We ran r²SCAN+D3(BJ) on C4H12Br4FeAs (space group F-43m) (+1.5% shear strain between [001] and [110]) and found that its magnetic moment is 0.2 μB per atom. When double perovskite Ba2LuRuO6 (started as Fm-3m) is calculated with PBEsol, the magnetic moment is 0.3 μB per atom. We ran PBEsol on V6NiGe (space group Pm-3) and found that its magnetic moment is 0.2 μB per atom. When MnAg6Pt2 (space group Immm) (spins alternating (001) planes) is calculated with r2SCAN, the magnetic moment is 0.0 μB per atom. When MnAu9Pt2 (space group P4/mmm) is calculated with r2SCAN, the magnetic moment is 0.4 μB per atom. Measurements on unstrained MnCo2Sn (Fm-3m) find a saturation moment per atom of 1.27 μB (saturation magnetisation). We ran r2SCAN on Heusler MnCo2Sn (+3% uniaxial strain along [110], other dimensions held) and found that its magnetic moment is 1.3 μB per atom. We ran HSE06 on MnAlSn (space group P4/nmm) (spins up-up-down-down) and found that its magnetic moment is 0.0 μB per atom. We ran PBEsol+SOC on TaRhCoPt (space group Pmmm) (+0.5% uniaxial strain along [001]) and found that its magnetic moment is 0.2 μB per atom.